Computed values

layered hexagonal AlN (space group P63/mmc), (11-20) surface, 16.5 Å film by HSE06@PBE => calculated min. direct gap 3.188 eV; vs experiment: AlN (F-43m): smallest direct gap = 5.93 eV (film, spectroscopic ellipsometry)
arsenopyrite (iron sulfarsenide), (010) surface plane, slab thickness = 14.0 Å by HSE06 (remark: doubtful: the step to a band edge, which was taken from another method's bands, may not hold here) => E_vac − E_CBM 4.32 eV
HfZrTi2O8 (space group Pm) by MACE-MPA-0 (machine-learned potential) (remark: doubtful) => volume per atom 19.3 A^3/atom
Ga3Al2InN3P3 (space group P31m), neutral missing N atom, 36 atoms per supercell by GGA-PBE => mean radial displacement of the defect's first coordination shell (positive outward) 0.013 angstrom, max. displacement of host atoms 0.555 angstrom
21R-silicon carbide, substitutional B on the C site (site 1 of 7), 4.76% B-doped by r²SCAN+rVV10 => calculated largest E_g near the Fermi energy 1.578 eV, calculated energy of the lowest unoccupied state relative to the highest occupied state 0.000 eV; vs experiment: undoped SiC (21R, R3m): band gap = 2.86 eV (4.2 K, indirect, exciton gap (exciton binding energy not added))
rock-salt hafnium mononitride(001) surface, slab thickness = 11.2 Å by r²SCAN => density of states N(E) averaged over approximately E_F ± 0.2 eV 0.277 states/eV per atom
O3-type NaCrS2 (space group R-3m) by r²SCAN+rVV10 => largest atomic spin magnetic moment 2.815 μB; vs experiment: ordered moment = 2.48 μB (for Cr, powder neutron diffraction)
Ti3VCN(100) surface (space group Imm2), slab thickness = 4.1 Å by GGA-PBE => average nearest-neighbor distance ⟨d_NN⟩ 2.042 angstrom, film thickness (nucleus to nucleus) 2.601 angstrom, minimum distance between any two atoms 1.975 angstrom
In2AlN3 (space group P3m1), neutral N vacancy (site 6 of 6), 48-atom cell, from the pure elements by optB88-vdW (remark: doubtful: it includes the strain energy of another functional's geometry) => energy of formation 3.50 eV
YScTa2O8 (space group P2) by GGA-PBE (remark: doubtful) => CBM effective mass 2.63 mₑ
PtPdSi (space group P-62m), (10-10) surface, 16.8 Å film by GGA-PBE => density of states N(E) averaged over approximately E_F ± 0.2 eV 0.255 states/eV per atom
Cd5Se2Te3(100) surface (space group I-4m2), slab thickness = 9.0 Å by GGA-PBEsol => average nearest-neighbor distance ⟨d_NN⟩ 2.669 angstrom, film thickness (nucleus to nucleus) 7.713 angstrom, minimum distance between any two atoms 2.582 angstrom